DFT (PBEsol) run on K3Cu3Sb2 [R-3m] finished: atomic volume = 27.1 A^3/atom
r²SCAN+D3(BJ) run on Hf2SnSSe5 [Cm] finished: atomic volume = 25.5 A^3/atom
SG4 run on CuPd2In3 [P4/mmm] finished: atomic volume = 16.9 A^3/atom
MACE-MPA-0 (machine-learned potential) run on Ta2W2CN3 [Pm] finished: atomic volume = 10.6 A^3/atom
hybrid DFT (HSE06) run on Sc2HfAlC [P4/mmm] finished: atomic volume = 17.9 A^3/atom
DFT (r2SCAN) run on BeCd2ZnTe4 [R3m] finished: atomic volume = 30.3 A^3/atom
r²SCAN+SOC run on barium titanium sulfide (BaTiS3) [C2/m] finished: atomic volume = 23.4 A^3/atom [experimental value: BaTiS3 (P63/mmc): volume = 22.92 Å³/atom (diffraction)]
SCAN run on platinum diantimonide (PtSb2) [Fm-3m] finished: atomic volume = 23.3 A^3/atom [experimental value: PtSb2 (Pa-3): volume = 22.28 Å³/atom (diffraction)]
MACE-MPA-0 (machine-learned potential) run on Nb2CSb MAX phase finished: atomic volume = 16.1 A^3/atom
Stillinger-Weber (force field) run on Cd4SSe3 [Cm] finished: atomic volume = 26.9 A^3/atom
rev-vdW-DF2 run on InGaPSb [Pm] finished: atomic volume = 27.6 A^3/atom
DFT (r2SCAN) run on Ru2CuAl [Fm-3m] finished: atomic volume = 13.0 A^3/atom
DFT (r2SCAN) run on Mg2GaGe [Amm2] finished: atomic volume = 19.7 A^3/atom
hybrid DFT (HSE06) run on LiYNiSi [F-43m] finished: atomic volume = 14.9 A^3/atom
SevenNet-l3i5 (machine-learned potential) run on Be2HF3 [C2] finished: atomic volume = 12.6 A^3/atom
r²SCAN+rVV10 run on cesium oxide (Cs2O) [P-3m1] finished: atomic volume = 32.8 A^3/atom [experimental value: Cs2O (R-3m): volume = 33.10 Å³/atom (diffraction)]
r²SCAN+D3(BJ) run on VSbO5 [P4/nmm] finished: atomic volume = 13.2 A^3/atom
MACE-MPA-0 (machine-learned potential) run on Pb2AlTaO6 [Pmm2] finished: atomic volume = 12.8 A^3/atom
SevenNet-l3i5 (machine-learned potential) run on B11 TiCu, (110) in-plane biaxial strain of -3% finished: atomic volume = 13.9 A^3/atom [experimental value: unstrained TiCu (P4/nmm): volume = 14.22 Å³/atom (diffraction)]
mBEEF run on BaNbSbO6 [Cm] finished: atomic volume = 16.0 A^3/atom
DFT (PBEsol) run on WCo [Pmma] finished: atomic volume = 12.7 A^3/atom
DFT (r2SCAN) run on cesium hafnium bromide (Cs2HfBr6) [R-3m] finished: atomic volume = 36.7 A^3/atom
GFN1-xTB (tight binding) run on GeSi2 [P2/m] finished: atomic volume = 22.7 A^3/atom
hybrid DFT (HSE06) run on BeZnB [F-43m] finished: atomic volume = 10.2 A^3/atom
DFT (PBEsol) run on Ti3C [Cmcm] finished: atomic volume = 13.0 A^3/atom
DFT (r2SCAN) run on MgHfN2 [R-3m], pressure: 10 GPa finished: atomic volume = 10.6 A^3/atom
DFT (r2SCAN) run on Mg3Pt3Ge [R-3m] finished: atomic volume = 17.1 A^3/atom
r²SCAN+rVV10 run on Pd2AgSn [P4/mmm] finished: atomic volume = 16.8 A^3/atom
DFT (LDA) run on Hg2STe [R3m] finished: atomic volume = 29.0 A^3/atom
hybrid DFT (HSE06) run on YHfZr [P3m1] finished: atomic volume = 25.9 A^3/atom
SevenNet-0 (machine-learned potential) run on γ-germanium nitride finished: atomic volume = 10.3 A^3/atom
PET-MAD-S 1.6 (machine-learned potential) run on TiPdZn2 [F-43m] finished: atomic volume = 14.5 A^3/atom